Simulation summary

PBEsol gives InPO4 (Pnma) a cell volume per atom of 12 Å³ per atom. Experimentally, InPO4 (Cmcm) has a volume of 11.75 Å³/atom (diffraction).